Computed values

Calculations on Ag<sub>2</sub>CuSbTe<sub>4</sub> (I-42m, no. 121) (+2% [100] uniaxial strain) with PBEsol (remark: without LO-TO splitting) yield a highest-frequency Γ mode without LO–TO splitting of 176 cm^-1.
With PBEsol, we obtain for Sc2AlN3 (Immm) (at 5 GPa) a mean atomic volume of 10.1 Å³ per atom.
With LDA, we obtain for CuTi (Cmmm, no. 65) (remark: doubtful: it includes the strain energy of another functional's geometry) a formation energy of -0.06 eV per atom. In the lab, CuTi (P4/nmm) shows a formation enthalpy of -22.25 kJ/mol (calorimetry).
Calculations on SiGe7 (P-4m2) (-2% uniaxial strain along [110]) with GFN1-xTB (tight binding) yield a mean atomic volume of 23.9 Å³ per atom.
With PBEsol, we obtain for Cu<sub>2</sub>I<sub>4</sub>Zn (I-42m, no. 121) a static dielectric constant of 7.2.
Calculations on AlCaGaTe<sub>4</sub> (Ama2, no. 40) with PET-OMat-S (machine-learned potential) yield a polycrystalline shear wave velocity of 1.565 km/s and an elastic Debye temperature θ<sub>D</sub> of 163.2 K.
With r2SCAN, we obtain for Cu<sub>2</sub>GaSe<sub>4</sub>Tl (I-42m, no. 121) (remark: without LO-TO splitting) a highest-frequency Γ mode without LO–TO splitting of 251 cm^-1.
With r2SCAN, we obtain for BaGe<sub>6</sub>Ir<sub>2</sub>La (Amm2, no. 38) a computed bandgap of 0.00 eV.
Calculations on AgS<sub>4</sub>Sn<sub>2</sub>Y (P2/m, no. 10) (-2% [001] uniaxial strain) with PBEsol yield a mean atomic volume of 22.1 Å³ per atom.
Calculations on NbNi2Al (P4/mmm) with r2SCAN+rVV10 yield a mean atomic volume of 12.7 Å³ per atom.
Calculations on As<sub>2</sub>Bi<sub>4</sub>GaIn<sub>5</sub> (C2, no. 5) with r2SCAN yield a mean atomic volume of 33.7 Å³ per atom.
With PBEsol, we obtain for Fe<sub>3</sub>Mn (Pm-3m, no. 221) (remark: doubtful) a magnetic moment per atom of 0.28 μB per atom.
With rVV10, we obtain for CSiTaV (P-3m1, no. 164) a formation energy of -0.43 eV per atom.
With HSE06, we obtain for BaCaSn<sub>2</sub>Zn<sub>2</sub> (P-3m1, no. 164) a computed bandgap of 0.00 eV.
Calculations on As<sub>4</sub>Ga<sub>3</sub>In<sub>2</sub>Sb (R3m, no. 160) (under biaxial strain of -1% in the (0001) plane) with PBEsol yield a lowest ω<sub>opt</sub>(Γ) (< 0 if imaginary) of 26.53 cm^-1.
With r2SCAN, we obtain for Ir<sub>5</sub>V<sub>3</sub> (Amm2, no. 38) a formation energy of -0.54 eV per atom.